PBEsol run on Ni2LaPC (space group Cmcm, no. 63) (remark: without LO-TO splitting) finished: highest optical phonon frequency at Γ = 678 cm-1
r2SCAN run on CuTa2 (space group I4/mmm, no. 139) finished: N(E) within ~0.2 eV of EF = 0.706 states/eV per atom, ⟨vF⟩ = 4.999 10⁵ m/s
HSE12+SOC run on Zn3CdS4 (space group P-4m2, no. 115) finished: calculated bandgap = 3.16 eV [lab value: Cd0.25Zn0.75S (alloy, P63mc): band gap = 3.2 eV (film, optical absorption)]
EAM (force field) run on CuNiTi4 (space group P4/mmm, no. 123) (remark: doubtful: it relaxed to a cell whose proportions differ from the given one's by over 8%) finished: bulk modulus K = 114 GPa
PBEsol run on In3Pd2 (space group P-3m1, no. 164), (0001)-plane biaxial strain: -2.4%, cell clamped out of plane finished: lowest Γ-point phonon frequency excluding acoustic modes (imaginary reported as negative) = 99.79 cm-1
r2SCAN run on AgAuCa (space group Imma, no. 74) finished: volume per atom = 21.5 A^3/atom
PBEsol run on SnGe4 (space group Imma, no. 74), (100)-plane biaxial strain: +2.4%, cell clamped out of plane (remark: without LO-TO splitting) finished: highest optical phonon frequency at Γ = 254 cm-1
r2SCAN+rVV10 run on Sn2S3 (space group C2/m) finished: ΔHf = -0.52 eV per atom [lab value: Sn2S3 (Pnma): formation enthalpy = -63 kcal/mol (298 K)]